DFT results

Ge3S2Se in P-3m1 by PBEsol -> incompressibility 70 GPa
Rb2AgCrF6 in Fm-3m by PBE -> incompressibility 46 GPa
BiPS4 in I-4 by PBEsol -> incompressibility 40 GPa
In3GaAs2Bi2 in P-4m2 by PBE -> incompressibility 40 GPa
Rb2ScAgCl6 in P4/mmm by PET-OMat-S (machine-learned potential) -> incompressibility 21 GPa
KAgBr2 in P-3m1 by PET-MAD-S 1.6 (machine-learned potential) -> incompressibility 26 GPa
cubic BaFeO3 by PET-OMat-S (machine-learned potential) -> incompressibility 118 GPa; vs experimental value: bulk modulus = 120 GPa (powder X-ray diffraction in a diamond-anvil cell to 50 GPa)
diamond-cubic Ge in Fd-3m by PBEsol -> incompressibility 69 GPa; vs experimental value: bulk modulus = 75 GPa (diamond, single crystal, adiabatic)
CdZn3S4 in P-43m by rev-vdW-DF2 -> incompressibility 67 GPa
Sc4AlN5 in R-3m by SevenNet-l3i5+D3(BJ) (machine-learned potential) -> incompressibility 212 GPa
TaCoTi in P3m1 by MACE-MPA-0 (machine-learned potential) -> incompressibility 150 GPa
InGa2P3 in I-4m2 by r2SCAN -> incompressibility 81 GPa